| Compound | Symmetry | System | Theory | Remark | Result | experiment |
|---|---|---|---|---|---|---|
| Ti2InN MAX phase | - | - | WC | - | average DOS within approximately ±0.2 eV of the Fermi level 0.553 states/eV per atom | - |
| TiRh2Al | Fm-3m | - | DFT-PBEsol | - | average volume per atom 13.8 A^3/atom | - |
| In3GaAl3As7 | R3m | - | DFT-HSE06 | - | ρ 4.809 g/cc; nearest-neighbor distance averaged over all atoms 2.499 Å; a 4.141 Å; unit cell dimension c 71.13 Å; mean bond length between the As site and its 4 nearest neighbours 2.539 Å | - |
| Mg3Al2SiO8 | Cm | -0.5% equibiaxial strain in (010) | HSE06+BSE | - | refractive index at 589 nm including excitonic effects 1.784 | - |
| 15R-ZnS | R3m | under uniaxial strain of +0.75% in the [0001] direction | vdW-DF-C09 | - | electron effective mass m* 0.16 m0 | unstrained ZnS (F-43m): electron mass 0.2 m_e (infrared cyclotron resonance in pulsed fields) |
| Ga2BN3 | Imm2 | - | DFT-HSE06 | - | calculated E_g (direct) 4.099 eV; directionally averaged hole effective mass (harmonic mean) 0.488 m0 | - |
| anatase-type SnO2 | I41/amd | on the lattice of ZrO2 | DFT-PBEsol | - | calculated VBM–CBM gap 1.17 eV | unstrained SnO2 (rutile, P42/mnm): band gap 3.5 eV |
| MnB4 | Pnnm | under uniaxial strain of +0.75% in the [100] direction | AM05 | - | calculated VBM–CBM gap 0.00 eV | - |
| HgZn3Se2Te2 | R3m | - | DFT-r2SCAN | doubtful: the gap is so narrow that the bands may be crossed or inverted | calculated VBM–CBM gap 0.03 eV | - |
| C6HI2N3O6 | C2 | under 1.5 GPa | TASK | doubtful | electron effective mass m* 3.57 m0 | - |
| TiTa4Re5 | P4/mmm | - | PET-OMat-S (machine-learned potential) | - | incompressibility 264 GPa | - |
| Hf2GeAs3 | P-4m2 | - | PET-MAD-S 1.6 (machine-learned potential) | without LO-TO splitting | highest optical phonon frequency at Γ 179 cm⁻¹ | - |
| MoZr3Se6Te2 | P3m1 | at 4.5 GPa | DFT-HSE06 | - | calculated VBM–CBM gap 0.00 eV | - |
| InGa3P3Sb | P3m1 | - | BEEF-vdW | without LO-TO splitting | highest optical phonon frequency at Γ 347 cm⁻¹ | - |
| BaFeSbO6 | P312 | - | DFT-HSE06 | - | maximum site-projected spin moment 2.860 μ_B; median optical excitation energy 6.253 eV | - |
| C17H22B10 | P-1 | - | HSE06+D3 | - | maximum distance from B to its first-shell neighbors 1.186 Å | - |